First-principles data

Q: What does PBEsol give for Ba₃Hf₂O₇ in I4/mmm?
A: The minimum optical phonon frequency ω_min at the Γ point (imaginary modes negative) is 61.45 cm-1, the relative permittivity ε_r (electronic contribution, averaged over directions) is 4.567, the long-wavelength refractive index n_∞ averaged over polarisation directions is 2.137 and the refractive index difference n_e − n_o is 0.014.

Q: What does r2SCAN+rVV10 give for ZrSe₃ in P2₁/m (+1.5% biaxial strain parallel to (001))?
A: The calculated minimum direct band gap is 1.067 eV.

Q: What does LDA give for Cu2CdSiS2Se2 in Fmm2 (at 0.5 GPa)?
A: The calculated minimum direct band gap is 0.812 eV.

Task: estimate the PBEsol+D3(BJ)+U result for hexagonal Gd₂O₃.
Answer: highest spin magnetic moment among all atomic sites 6.848 μB

Q: What does PET-OMAD-S (machine-learned potential) give for W2IrNi in P4/mmm?
A: The modulus of rigidity (Hill average) is 140.0 GPa, the E_Hill is 362.7 GPa, the elastic stiffness coefficient c11 is 563.2 GPa, the elastic stiffness coefficient c12 is 137.6 GPa, the elastic stiffness coefficient c13 is 213.8 GPa and the elastic stiffness coefficient c33 is 410.9 GPa.

Q: What does PET-MAD-S 1.6 (machine-learned potential) give for BAlPSb in R3m?
A: The K_0 is 85 GPa.

Task: estimate the PET-OMAD-S (machine-learned potential) result for Pb₂SrS₃ in P-3m1.
Answer: K_0 53 GPa

Task: estimate the r2SCAN+D3(BJ) result for I₂BrF in C2/m.
Answer: crystal density 4.320 g/cm3, average nearest-neighbor distance 2.362 angstrom, lattice parameter along the a axis 17.00 angstrom, b lattice parameter 7.266 angstrom, c-axis length 4.540 angstrom and angle β between the conventional lattice vectors a and c 104.7 deg

Task: estimate the PBEsol result for MnCrAlB₂ in C2/m.
Answer: K_0 247 GPa

Task: estimate the r2SCAN result for Mn₅Al₃ in Im-3m.
Answer: ΔE_f -0.19 eV atom⁻¹

Q: What does PET-OMat-S+D3(BJ) (machine-learned potential) give for Ga₂Al₃As₅ in I-4m2?
A: The minimum optical phonon frequency ω_min at the Γ point (imaginary modes negative) is 63.85 cm-1.

Task: estimate the r2SCAN result for KInTe2 in I4/mcm.
Answer: atomic volume 35.2 Å3/atom
In experiments on it, the volume is 33.78 Å³/atom (296 K, diffraction).